First-principles data

crystal, symmetry, case, method, V/N [Å³/atom], experimental value
L12 TiPt3, Pm-3m, -, SevenNet-0 (machine-learned potential), 15.4, volume 14.80 Å³/atom (diffraction)
zinc-blende BeSe, F-43m, at 5 GPa, r2SCAN+D4, 16.1, -
CTiV, P-3m1, 4/4 superlattice, r2SCAN meta-GGA, 11.9, -
Ga5AlP4As2, P3m1, -, MS-PBEl, 21.7, -
NiPtRu2, Cmmm, (100)-plane biaxial strain: +1.6%, DFT-LDA, 13.1, -
Ti3ZrS8, R-3m, at 3 GPa, r2SCAN+rVV10, 19.4, -
Be2Cd3S3Se2, R3m, -, DFT (PBEsol), 21.5, -
monoclinic tungsten diphosphide, -, uniaxial [100] strain of -1.5%, HSE06 hybrid DFT, 14.3, unstrained WP2 (C2/m): volume 14.60 Å³/atom (diffraction)
GaAl2N3, I4/mmm, -0.8% biaxial strain in the (001) plane, DFT (PBEsol), 8.6, -
HgCdMgTe3, Imm2, -, r2SCAN meta-GGA, 34.8, -
Ti6MoAlC4, P-6m2, -, SOGGA, 12.2, -
LiCa2La3Co3Cu3, C2, -, DFT (PBEsol), 20.6, -
lanthanum niobate, P2/c, -, PET-OMAD-S (machine-learned potential), 14.0, LaNbO4 (C2/c): volume 13.95 Å³/atom (diffraction)
SnPdSe2, R-3m, -, r2SCAN meta-GGA, 21.3, -
Na2MgZnAs2, P-4m2, -, r2SCAN meta-GGA, 21.6, -
LuNaTe2, R-3m, -, PET-OMat-S (machine-learned potential), 31.2, -
IrNaSe2, R-3m, -, PET-OMAD-S (machine-learned potential), 20.1, -
Mg3CdS2Te2, Pm, (001)-plane biaxial strain: -0.75%, DFT (PBEsol), 27.7, -
Zn4NiSc, P-6m2, -, r2SCAN meta-GGA, 14.8, -
ZnPtBa, P63/mmc, uniaxial [11-20] strain of -1%, r2SCAN meta-GGA, 26.0, -
CuV, Pm-3m, -, HSE06 hybrid DFT, 12.7, -
sulfur trioxide, P21/c, (001)-plane biaxial strain: +1.5%, rVV10, 13.5, unstrained SO3 (P21/c): volume 13.78 Å³/atom (diffraction)
VHfS4, P2/m, -, vdW-DF-C09, 18.8, -
SnHf2S6, C2/m, -, r2SCAN+D3(BJ), 22.8, -